Computed values

rutile stannic oxide (space group P4$_2$/mnm), under biaxial strain of +1.6% in the (001) plane by MACE-MPA-0 (machine-learned potential) -> average volume per atom 12.8 Å3/atom; vs measured: unstrained SnO2 (P42/mnm): volume 11.92 Å³/atom (diffraction)
rhombohedral NaAgClBr (space group R3m), under biaxial strain of +1% in the (0001) plane by DFT (PBE) -> average volume per atom 24.6 Å3/atom
rhombohedral InCo$_3$BiS$_2$ (space group R$\bar{3}$m), under biaxial strain of -3% in the (0001) plane by MACE-MPA-0 (machine-learned potential) -> energy relative to the unstrained structure 15.12 meV/atom, mean in-plane stress (negative in compression) -5.177 GPa
HfPtSe4 (space group P2/m), -1% biaxial strain in the (100) plane by PET-OMat-S+D3(BJ) (machine-learned potential) -> average volume per atom 22.4 Å3/atom
WMoO6 (space group Pmm2) by DFT (PBE) -> lowest optical-branch frequency at the BZ center (negative for an imaginary mode) -312.1 cm^-1
K3LiO2 (space group Pn-3m) by DFT-LDA -> harmonic average of the effective mass of holes over crystal directions 3.784 mₑ
orthorhombic K$_2$TeOF$_4$ (space group Cmcm), P = 4.5 GPa by PBE+D3 -> average electron effective mass 2.02 mₑ
thortveitite-type magnesium pyroarsenate (space group C2/m), +0.8% uniaxial strain parallel to [100] by DFT (PBEsol) -> calculated direct band gap 3.175 eV
orthorhombic HInO$_2$ (space group Pmn2$_1$), under biaxial strain of -1.2% in the (001) plane by PBE0@PBE -> calculated band gap E$_g$ 4.10 eV; vs measured: HInO2 (Pmn21): optical gap 3.7 eV (at an unstated temperature, by diffuse reflectance, on a powder)
tetragonal Sr$_2$PbSnO$_6$ (space group I4/m) by r2SCAN meta-GGA (remark: doubtful) -> harmonic average of the effective mass of holes over crystal directions 2.349 mₑ
TiSiO4 (space group P63mc) by SevenNet-0 (machine-learned potential) -> average volume per atom 20.9 Å3/atom
tetragonal RuCuAl$_2$ (space group P4/mmm) by DFT (PBEsol) -> elastic-constant Debye temperature T$_D$ 509.1 K